Calculated properties

crystal & space group & system & theory & result & measured \\
\hline
AuV$_{3}$Ba & P4/nmm & - & DFT (r2SCAN) & ΔE$_{f}$ -0.1 eV/atom & - \\
MoOF$_{2}$ & C2 & - & r2SCAN+U & compression modulus 32 GPa & - \\
Fe2ScIrO6 & P-3m1 & - & DFT (r2SCAN) & net magnetization 0.0 μB/atom & - \\
Sn$_{2}$AlCu & Imm2 & - & DFT (r2SCAN) & ΔE$_{f}$ 0.1 eV/atom & - \\
Sr8Ti5Re3O24 & P4/m & - & r2SCAN+U & net magnetization 0.0 μB/atom & - \\
TaS$_{3}$ & P2$_{1}$/m & - & r2SCAN+rVV10 & calculated minimum direct band gap 0.39 eV & TaS3 (orthorhombic, C2221): band gap 0.11 eV (charge-density-wave (Peierls) gap 2Δ, below the Peierls transition, magnetic susceptibility vs temperature) \\
CrGaGeS$_{5}$ & P$\bar{1}$ & - & r2SCAN+rVV10 & ΔE$_{f}$ -0.7 eV/atom & - \\
Ru$_{2}$ZrO$_{7}$ & P2$_{1}$/c & - & r2SCAN+rVV10 & largest atomic magnetic moment 1.26 μ_B; magnetisation μ$_{0M}$ 0.00 T & - \\
PdBeF$_{6}$ & P2$_{1}$/c & - & DFT (r2SCAN) & net magnetization 0.0 μB/atom & - \\
Zr$_{4}$HfC$_{4}$ & C2/c & - & DFT (r2SCAN) & volume per atom 14 A^3/atom & - \\
RhMn$_{2}$Ti & P4/nmm & - & DFT (r2SCAN) & ΔE$_{f}$ -0.4 eV/atom & - \\
TiSc$_{2}$O$_{5}$ & Cmcm & - & r2SCAN+U & net magnetization 0.0 μB/atom & - \\
PtLa$_{2}$Se & Cmcm & - & the RPA on formation and cohesion (on r2SCAN's orbitals) & formation energy E$_{f}$ at the RPA level -1.57 eV/atom & - \\
V$_{2}$C & P$\bar{3}$m1 & - & DFT (r2SCAN) & volume per atom 11 A^3/atom & V2C (Pbcn): volume 10.99 Å³/atom (diffraction) \\
FeNi3 & P63/mmc & (20-21) surface & DFT (r2SCAN) & surface energy per unit area 2.5 J/m^2 & - \\
HfCrNSe$_{2}$ & R$\bar{3}$m & - & r2SCAN+rVV10 & calculated density 7.61 g/cm^3; E$_{hull}$ (compound itself excluded from the hull) 38 meV atom⁻¹; crystal binding energy relative to isolated atoms 5.48 eV/atom & - \\